First-principles data

According to DFT (PBEsol), Ag$_{2}$HgSnS$_{4}$ (silver mercury tin sulfide) [No. 121] (+1% uniaxial strain along [001]) has a strain energy per atom of 0.198 meV/atom and an axial stress under uniaxial loading (tensile positive) of 0.269 GPa.
According to HISS, the Ta-Ir compound TaIr [No. 141] has a calculated band gap of 0.0 eV.
According to HISS+SOC, Cs2Li3At5 [C2/m] (+3.6% biaxial strain in the (100) plane) has a calculated direct gap E$_{g}$,dir of 3.100 eV.
At the r2SCAN+rVV10 level, RbKAg$_{2}$Se$_{2}$ (rubidium potassium silver selenide) [No. 99] shows an atomic volume of 27 Å³ per atom.
According to r2SCAN-L, BaSrFe$_{4}$P$_{2}$As$_{2}$ [No. 38] has an atomic volume of 18 Å³ per atom.
At the DFT-LDA level, SiGeS$_{2}$Se$_{2}$ [No. 74] shows an atomic volume of 24 Å³ per atom.
According to DFT (PBEsol), Na$_{2}$HgSiS$_{3}$Te [No. 8] has an E$_{f}$ of -0.7 eV atom⁻¹.
According to HSE03, the Zr-Pt-In compound ZrPtIn$_{5}$ [No. 123] has a calculated band gap of 0.0 eV.
According to vdW-DF-cx, ordered Ta$_{0.75}$Nb$_{0.25}$Te$_{2}$ [No. 166] has an electronic density of states near the Fermi level (within about 0.4 eV) of 0.602 states/eV per atom.
According to vdW-DF3-opt1, ZnTiIrGa [F-43m] has a calculated direct gap E$_{g}$,dir of 0.490 eV.
At the r2SCAN meta-GGA level, YSc$_{2}$AlN$_{4}$ (yttrium scandium aluminum nitride) [No. 166] (+0.8% biaxial strain in the (10-10) plane) (remark: without LO-TO splitting) shows a maximum zone-center phonon frequency (no LO-TO splitting) of 679 cm-1.
At the DFT-LDA level, the Ta-Cu-Ag compound TaCuAg [No. 129] shows an electronic density of states near the Fermi level (within about 0.2 eV) of 0.447 states/eV per atom.
At the DFT (PBEsol) level, PbHgSn$_{2}$Se$_{4}$ (lead mercury tin selenide) [No. 12] (remark: without LO-TO splitting) shows a maximum zone-center phonon frequency (no LO-TO splitting) of 146 cm-1.
At the DFT-LDA level, ZnAlBiTe (zinc aluminum bismuth telluride) [No. 160] (remark: doubtful: the gap is so narrow that the bands may be inverted) shows a reciprocal of the direction-averaged inverse hole effective mass of 0.051 m_e.
At the PET-OMat-S (machine-learned potential) level, the La-Sc-Al compound LaSc$_{2}$Al$_{3}$ [No. 123] (remark: without LO-TO splitting) shows a maximum zone-center phonon frequency (no LO-TO splitting) of 261 cm-1.
According to DFT (PBEsol), K$_{2}$SrOsO$_{6}$ (potassium strontium osmium oxide) [No. 225] has a frequency of the lowest Γ-point optical mode (negative values denote imaginary frequencies) of -65.08 cm-1 and an optical birefringence (extraordinary minus ordinary) of 0.000.
At the BEEF-vdW level, Co$_{3}$RuPd$_{4}$Si$_{4}$ (cobalt ruthenium palladium silicide) [No. 121] (remark: doubtful: it includes the strain energy of another functional's geometry) shows an E$_{f}$ of -0.4 eV atom⁻¹.
According to r2SCAN meta-GGA, Na$_{2}$AgAuTe$_{2}$ (sodium silver gold telluride) [No. 187] has an atomic volume of 27 Å³ per atom.
At the WC level, MgTaN2 [R-3m] shows a calculated band gap of 0.0 eV.
At the r2SCAN meta-GGA level, Rb2InBiI6 [R-3] (remark: doubtful) shows an average electronic part of the relative permittivity of 5.661 and a directionally averaged long-wavelength refractive index of 2.379.
According to optB88-vdW, YIrCoSi2 [I-4m2] has an electronic density of states near the Fermi level (within about 0.2 eV) of 0.467 states/eV per atom.
At the r2SCAN meta-GGA level, GaAl$_{3}$N$_{3}$As [No. 156] shows an electronic density of states near the Fermi level (within about 0.2 eV) of 0.069 states/eV per atom.
According to r2SCAN+rVV10, 2H graphite (C) has a frequency of the lowest Γ-point optical mode (negative values denote imaginary frequencies) of 47.01 cm-1.
According to HSE06 hybrid DFT, Ni8Li3Cu [P-3m1] has a calculated band gap of 0.0 eV.
At the DFT (PBEsol) level, WVGeSi3 [Amm2] shows an atomic volume of 13 Å³ per atom.
At the r2SCAN meta-GGA level, Au4CuIn [C2/m] shows a Cu-site bond length averaged over the 12 nearest neighbours of 2.889 angstrom.
At the DFT-LDA level, the V-Ga compound VGa$_{3}$ [No. 139] (remark: doubtful: it includes the strain energy of another functional's geometry) shows an E$_{f}$ of -0.2 eV atom⁻¹.
At the r2SCAN+rVV10 level, Mg4RhNi [I422] shows an atomic volume of 17 Å³ per atom.
According to HSE06 hybrid DFT, Ba2AuIn3 [Cm] (-3% biaxial strain in the (001) plane) has a calculated band gap of 0.0 eV.
According to DFT (PBEsol), the Pd-Ag compound PdAg$_{3}$ [No. 139] has a frequency of the lowest Γ-point optical mode (negative values denote imaginary frequencies) of 127.3 cm-1, a ρ$_{ab}$ (phonon-limited, 300 K) of 1.897 μΩ cm, an e-ph resistivity at room temperature (I ∥ c) of 1.638 μΩ cm, a λ$_{e}$-ph of 0.090 and a 300 K electron mean free path of 58.26 nm.
According to PBEsol+SOC, Fr2CuF5 [P4/mmm] has an electronic density of states near the Fermi level (within about 0.2 eV) of 0.453 states/eV per atom, a maximum local spin moment of 0.502 μ_B and a highest atom-resolved orbital moment m$_{L}$ in absolute value of 0.065 μ_B.
According to GLLB-SC, Föppl-structure LiO (+2% biaxial strain in the (11-20) plane, other dimensions held) has a calculated direct gap E$_{g}$,dir of 4.324 eV. Experimentally, unstrained LiO (P63/mmc) has an optical gap of 3.0 eV (powder, 295 K, UV/Vis diffuse reflectance).